We ran r2SCAN meta-GGA on intermetallic Fe3Co4Al (space group P4/mmm, No. 123) and found that its E_f is -0.31 eV per atom.

When Cu3(PO4)2 (space group P-1) is calculated with r2SCAN meta-GGA, the ρ_calc is 4.44 g/cm3, the energy above the lowest-energy combination of other phases is -13 meV per atom and the cohesive energy E_c is 4.84 eV per atom.

We ran r2SCAN meta-GGA on intermetallic Ca13Al14 (space group C2/m, No. 12) and found that its E_f is -0.30 eV per atom.

When intermetallic Sc3Rh2In3 (space group P-62m, No. 189) is calculated with r2SCAN meta-GGA, the magnetic moment per atom is 0.00 μB per atom.

We ran HSE06 hybrid DFT on Ba3Ge2O7 (space group I4/mmm) and found that its theoretical smallest direct band-gap energy E_g,dir is 3.00 eV.

We ran DFT (PBEsol) on Cu4Hg8Ga3RhS16 (space group I-4) (compare: elements) and found that its volume V from the PBE functional revised for solids (PBEsol) is 21.41 Å³/atom, its PBEsol formation energy is -0.329 eV per atom and its highest PBEsol on-site magnetic moment is 0.00 Bohr magnetons.

When AgC4N3 (space group Ima2) is calculated with HSE06 hybrid DFT, the theoretical smallest direct band-gap energy E_g,dir is 4.71 eV and the theoretical E_g^SOC is 4.66 eV.

When the strontium zirconium oxide Sr2Zr3O8 (space group C2/m, No. 12) is calculated with DD-r2SCANH with spin-orbit coupling, the theoretical bandgap is 6.86 eV.

We ran r2SCAN meta-GGA on intermetallic Zr2Ga (space group I4/mcm, No. 140) and found that its atomic volume is 20.4 Å³/atom. Experiment gives it a volume of 20.39 Å³/atom (diffraction).

We ran r2SCAN+rVV10 on GaSiSe3 (space group P-31m, No. 162) and found that its ρ_calc is 4.82 g/cm3, its energy above the lowest-energy combination of other phases is 58 meV per atom and its cohesive energy E_c is 3.71 eV per atom.

We ran DFT (PBEsol) on the tungsten boride W2B (space group I4/mcm, No. 140) and found that its shear modulus is 168 GPa and its modulus of elasticity in tension is 434 GPa.

We ran r2SCAN+U on the (001) surface of Bi2CuO4 (space group P4/ncc) and found that its IP is 5.28 eV.